DFT results

GGA-PBEsol run on BaSe3 (barium triselenide) (space group P-421m, #113), uniaxial [100] strain of +3% finished: lowest zone-center optical phonon frequency (negative if imaginary) = 55.43 cm^-1
vdW-DF-cx run on Mn1 O3 Sb1 (space group I4mm, #107) finished: maximum local spin moment = 3.239 Bohr magnetons
GGA-PBEsol run on La2RuAlO6 (space group P4/mmm), at 3 GPa finished: DOS near E_F (about ±0.2 eV) = 0.348 states/eV per atom, near-E_F spin polarization = -4.11 %
r²SCAN run on Pb1 S1 Sn1 Te1 (space group P4/mmm, #123), external pressure of 2 GPa finished: relative volume change = -3.759 %
r²SCAN run on Hf1 N2 W1 (space group P-6m2, #187), uniaxial ε_[1-100] = +3%, ε_⊥ = 0 finished: calculated band gap E_g = 0.0 eV
vdW-DF2 run on Co1 H3 Zr1 (space group Cmcm, #63), alternating spin-up and spin-down (001) planes finished: DOS near E_F (about ±0.2 eV) = 0.592 states/eV per atom, maximum local spin moment = 0.001 Bohr magnetons, energy difference ΔE relative to the calculation started from ferromagnetic (FM) order = 45.03 meV per Co atom
MACE-MPA-0 (machine-learned potential) run on C2 Si1 Sn1 (space group P-4m2, #115), +3% (110) biaxial strain finished: elastic strain energy = 17.09 meV atom⁻¹, average of the two in-plane principal stresses (tension taken as positive) = 6.677 GPa
PET-OMat-S (machine-learned potential) run on Tl3SbCl6 (space group Fm-3m), at 3 GPa finished: V/N = 32 Å³/atom
r²SCAN run on Cs1 Hg1 Se3 Y1 (space group Cmcm, #63), +1% (001) biaxial strain finished: V/N = 33 Å³/atom; vs experiment: unstrained Cs1 Hg1 Se3 Y1 (Cmcm): volume 30.65 Å³/atom (153 K, diffraction)
GGA-PBEsol run on Ag1 Au1 S1 (space group Cmcm, #63) finished: d_max from Ag to its first coordination shell = 2.419 angstrom
WC run on Li8PbO6 (octalithium plumbate) (space group R-3, #148), uniaxial [0001] strain of +1.6% (remark: doubtful) finished: orientationally averaged effective hole mass (harmonic average) = 1.537 m₀
r²SCAN run on Cu1 In2 O6 Sn1 (space group P-6m2, #187), -0.5% (0001) biaxial strain finished: lattice parameter a = 3.519 angstrom, c-axis lattice parameter = 11.65 angstrom, density ρ = 6.751 g/cc, average nearest-neighbor distance = 2.014 angstrom, distance from oxygen to the closest atom in its first coordination shell = 1.930 angstrom, d_max from O to its first coordination shell = 2.032 angstrom
PET-OMat-S (machine-learned potential) run on MnAl (manganese aluminum) (space group Pm-3m, #221) (remark: doubtful: the cell is unstable against strain in DFT) finished: C11 = 149.1 GPa, C12 = 149.4 GPa, C44 = 118.5 GPa
rVV10 run on monoclinic ZrO2 (space group P21/c), +1.5% biaxial strain in the (001) plane finished: calculated direct band gap = 3.575 eV; vs experiment: unstrained ZrO2 (monoclinic, P21/c): smallest direct gap 5.3 eV (electron energy loss spectroscopy)
CHGNet 0.3.0 (machine-learned potential) run on ZrTi3Si2Ge2 (space group Pm), at 16 GPa finished: V/N = 15 Å³/atom
PET-MAD-S 1.6 (machine-learned potential) run on Mo3 P5 Ta1 W1 (space group P3m1, #156), -2.4% equibiaxial strain in (10-10), other strain components zero finished: elastic strain energy = 28.59 meV atom⁻¹, average of the two in-plane principal stresses (tension taken as positive) = -13.82 GPa
GGA-PBE run on W5Mo2 (space group Fmmm), +2.25% biaxial strain in the (100) plane, other dimensions held finished: calculated band gap E_g = 0.0 eV
r²SCAN run on siderite (FeCO3) (space group R-3c), spins alternating (10-10) planes finished: net magnetic moment μ = 0.0 μB/atom
PBE0@PBE run on Si2N2O (space group Cmc21), +2.4% biaxial strain in the (010) plane, other dimensions held finished: calculated band gap E_g = 6.8 eV
MACE-MPA-0+D3(BJ) (machine-learned potential) run on wurtzite indium(III) nitride finished: G_H = 51.34 GPa, E_VRH = 134.9 GPa, C11 = 196.4 GPa, C12 = 97.36 GPa, C13 = 76.51 GPa, C33 = 191.9 GPa; vs experiment: C12 104 GPa (wurtzite, 300 K); InN (P63mc): C11 225 GPa (film, grazing-incidence inelastic x-ray scattering), C13 108 GPa (film, grazing-incidence inelastic x-ray scattering), C33 265 GPa (film, grazing-incidence inelastic x-ray scattering)
revPBE run on Al1 Nb3 Ru8 (space group R3m, #160) finished: DOS near E_F (about ±0.4 eV) = 1.110 states/eV per atom
optB86b-vdW run on Sb1 Se4 V1 (space group P63/mmc, #194) finished: DOS near E_F (about ±0.4 eV) = 0.657 states/eV per atom, near-E_F spin polarization = 38.52 %, maximum local spin moment = 1.140 Bohr magnetons
PET-OMAD-S (machine-learned potential) run on Ge2 Mo1 W1 (space group P21, #4) finished: formation energy per atom = -0.1 eV/atom
HSE06@PBE run on Ge1 O8 Si1 Sn2 (space group Pmmm, #47), +0.5% (001) biaxial strain finished: calculated direct band gap = 2.812 eV